1. cesium thallium trichloride (Fm3̄m): HSE06@PBE calculated Eg (direct) 2.345 eV
2. cubic hafnia: HSE06@PBE calculated Eg (direct) 5.690 eV; vs lab value: HfO2 (monoclinic, P21/c): smallest direct gap = 5.61 eV (powder, 300 K, diffuse reflectance)
3. ordered Hf₀.₅Zr₀.₅O₂ (I4₁/a): HSE06@PBE calculated Eg (direct) 6.329 eV
4. PZO (P4mm), biaxially strained by +1% in the (001) plane: HSE06@PBE calculated Eg (direct) 3.590 eV
5. ZrTiSn₂O₆ (P4/mmm): DFT-HSE06 calculated Eg (direct) 2.503 eV
6. Sc2O3 (R-3c), at 6 GPa: DFT-HSE06 calculated Eg (direct) 6.320 eV; vs lab value: Sc2O3 (Ia-3) at ambient pressure: band gap = 6.3 eV
7. ZnMg₂CdS₃Se (Cm), biaxially strained by -1.2% in the (001) plane: DFT (LDA) calculated Eg (direct) 1.865 eV
8. ordered Cs₀.₅Rb₀.₅Cl (P3̄m1): DFT-PBEsol calculated Eg (direct) 4.872 eV
9. Sn₃HfS₈ (P2/m), +1% biaxial (001) strain at constant perpendicular cell length: HSE06@PBE calculated Eg (direct) 1.513 eV
10. AlB₅N₆ (P6̄2m), biaxially strained by +1.5% in the (0001) plane: PBE+D3(BJ) calculated Eg (direct) 3.241 eV
11. CdI2-type magnesium bromide: HSE06@PBE calculated Eg (direct) 5.538 eV; vs lab value: band gap = 8.2 eV
12. PbSn4Te5 (I4/mmm): HSEsol calculated Eg (direct) 0.329 eV
13. BaSrHfTiO6 (Pmm2): GW (G0W0 from PBE) calculated Eg (direct) 4.333 eV
14. CaBaF₂Cl₂ (R3̄m), same cell size and shape as BaSrF₂Cl₂: HSE06@PBE calculated Eg (direct) 5.641 eV
15. Bi₂SeTe₂ (R3̄m): HSEsol calculated Eg (direct) 0.329 eV; vs lab value: band gap = 0.3 eV (n-type)
16. In3AlPAs3 (P3m1): DFT-PBEsol calculated Eg (direct) 0.225 eV